Ti-substituted Pca2₁ HfO₂, 9.38% of cation sites, no applied stress, one SQS realization with cell contents Hf₂₉Ti₃O₆₄ | DFT-LDA (remark: not checked against measurements) | lattice constant a: 5.166 Å | lattice constant b: 4.947 Å | lattice constant c: 4.976 Å
Bi-doped rutile TiO₂ with 2 Bi replacing Ti and 1 O vacancy per 16 formula units, lowest-energy config. found, stress = 0, SG Cm, ideal rutile axes, a ≤ b | DFT-LDA (remark: not checked against measurements; the rutile cell can't hold a distortion that may lower it) | lattice constant a: 4.588 Å | lattice constant b: 4.588 Å | lattice constant c: 2.999 Å | volume per formula unit: 31.56 Å³ | largest deviation of a cell angle from 90°: 0.3 degrees
layered hexagonal phase of ZnO with a magnesium cation fraction of 33.3%, constrained to stay flat, in-plane cell vectors of the wurtzite phase's (0001) plane scaled by 0% biaxial strain, one special quasi-random Zn₃₂Mg₁₆O₄₈ cell | GGA-PBEsol (remark: not checked against measurements) | lattice constant a: 3.245 Å | lattice constant c: 4.737 Å
polar orthorhombic (Pca21) Hf0.5Zr0.5O2 with Ce on 3.12% of the cation sites, stress-free, one quasi-random Zr16Hf15CeO64 cell | r2SCAN+rVV10 | lattice constant a: 5.261 Å | lattice constant b: 5.054 Å | lattice constant c: 5.078 Å
MgNi₃B₂ in P6₄22 | r²SCAN | lattice constant a: 4.842 Å | lattice constant c: 8.696 Å; vs lab value: a = 4.88, c = 8.788 Å (powder X-ray diffraction)
polar orthorhombic (Pca21) HfO2 with Eu on 12.5% of the cation sites and compensating vacancies on 3.12% of the O sites, stress-free, one quasi-random Hf28Eu4O62 cell | GGA-PBEsol (remark: not checked against measurements) | lattice constant a: 5.255 Å | lattice constant b: 5.067 Å | lattice constant c: 5.119 Å
rutile-structured TiO₂ with Ti-site Hf substitution (1 in 8 f.u.), stress-free, space group C2/m, the ideal rutile cell's axes a ≤ b | GGA-PBEsol (remark: not checked against measurements) | lattice constant a: 4.631 Å | lattice constant b: 4.631 Å | lattice constant c: 2.977 Å | volume per formula unit: 31.92 Å³ | largest deviation of a cell angle from 90°: 0.7 degrees
V/N co-substituted polar orthorhombic HfO₂, V at 6.25% of the cation sublattice and N at 3.12% of the anion sublattice, no applied stress, one SQS realization with cell contents Hf₃₀V₂O₆₂N₂ | r²SCAN (remark: not checked against measurements) | lattice constant a: 5.265 Å | lattice constant b: 5.013 Å | lattice constant c: 5.051 Å
wurtzite ZnO with Be on 8.33% of the cation sites, stress-free, one quasi-random Zn44Be4O48 cell | DFT-LDA (remark: not checked against measurements) | lattice constant a: 3.141 Å | lattice constant c: 5.081 Å
YRh4B4 in P42/nmc | r²SCAN | lattice constant a: 5.309 Å | lattice constant c: 7.415 Å; vs lab value: a = 5.308, c = 7.403 Å (diffraction)
wurtzite AlN with Ca on 8.33% of the cation sites and Hf on 8.33% of the cation sites, (0001) film at +3% biaxial strain, one quasi-random Al40Ca4Hf4N48 cell | DFT-LDA (remark: not checked against measurements) | lattice constant a: 3.281 Å | lattice constant c: 4.852 Å
rock salt AlN with Mg on 12.5% of the cation sites and Mo on 4.17% of the cation sites, stress-free, one quasi-random Al40Mg6Mo2N48 cell | r²SCAN (remark: not checked against measurements) | lattice constant a: 4.092 Å